* La2Tl2Te in P63/mmc: r²SCAN+rVV10 formation energy from the elements -1.0 eV atom⁻¹
* La5DyAl2 in Amm2: PBEsol formation energy from the elements -0.2 eV atom⁻¹
* Y3Cu4Ge4 in Immm, wavelength: 300, thickness: 10: PBEsol smallest principal value of ħω_p 2.50 eV, R at 300 nm 48 %, −ε′/ε″ (300 nm) 0.14, L* colour parameter 74, colour coordinate a* 0.00, b* (yellowness/blueness) -3
* wurtzite ZnTe in P63mc: r2SCAN conduction-band effective mass 0.12 m_0; vs expt.: ZnTe (F-43m): electron mass = 0.13 m_e
* Tb3AuSnS7 in P63: r2SCAN maximum thickness-mode coupling k_t² for longitudinal bulk acoustic waves 12.3 %, maximum longitudinal piezoelectric coefficient d_33 31.7 pC/N, maximum longitudinal piezoelectric stress coefficient 1.15 C m⁻², largest transverse piezoelectric stress coefficient e31,f of a film clamped in plane 0.91 C m⁻², maximum piezoelectric voltage constant g_33 180.8 mV m/N, largest ratio of the squared effective piezoelectric coefficient e31,f to the absolute permittivity 5.3 GPa
* Tl2(BH4)Cl in R3m: r2SCAN clamped-ion permittivity ε_∞ computed with the r2SCAN functional 3.87
* Lu2GeTe4 in Fd-3m: r²SCAN+rVV10 frequency of the lowest Γ-point optical mode 38 cm⁻¹, highest phonon frequency 173 cm⁻¹
* Hf3Pd4Bi4 in Amm2: r2SCAN theoretical band gap 0.2 eV